compound	space group	case	theory	remark	mean atomic volume [Å³/atom]	experiment
trigonal Ge9Si7	P3m1, #156	(10-10)-plane biaxial strain: +1.5%	Tersoff (force field)	-	21.9	-
rhombohedral BaMgSe2	R-3m, #166	P = 2 GPa	PBE+D4	-	26.4	-
trigonal In2BAs3	P3m1, #156	-1% uniaxial deformation along [0001]	MACE-MPA-0 (machine-learned potential)	-	24.4	-
trigonal Au3CdPb	P3m1, #156	-0.5% uniaxial deformation along [11-20]	DFT (PBEsol)	-	21.5	-
hexagonal V4Ru3Cu9	P-6m2, #187	-	DFT (PBE)	-	13.1	-
orthorhombic InCuO	Cmme, #67	-	revPBE	doubtful: it relaxed to a cell whose proportions differ from the given one's by over 8%	19.2	-
orthorhombic In5Sb4Bi	Imm2, #44	(001)-plane biaxial strain: +0.75%	DFT (PBEsol)	-	35.5	-
monoclinic MnC2O6	P2_1/c, #14	-	PBE+D3(BJ)	-	14.0	MnC2O6 (C2/c): volume 14.68 Å³/atom (diffraction)
InGaAl2O6	R3	-3.6% biaxial strain in the (0001) plane	MACE-MPA-0 (machine-learned potential)	-	9.5	-
cubic PtTl4	Im-3m, #229	P = 3 GPa	DFT-LDA	-	25.4	-
orthorhombic Fe6Co5Ni	Cmmm, #65	(001)-plane biaxial strain: +1%	DFT (PBEsol)	-	11.1	-
In2PSb	P3m1	-	DFT-LDA	-	29.1	-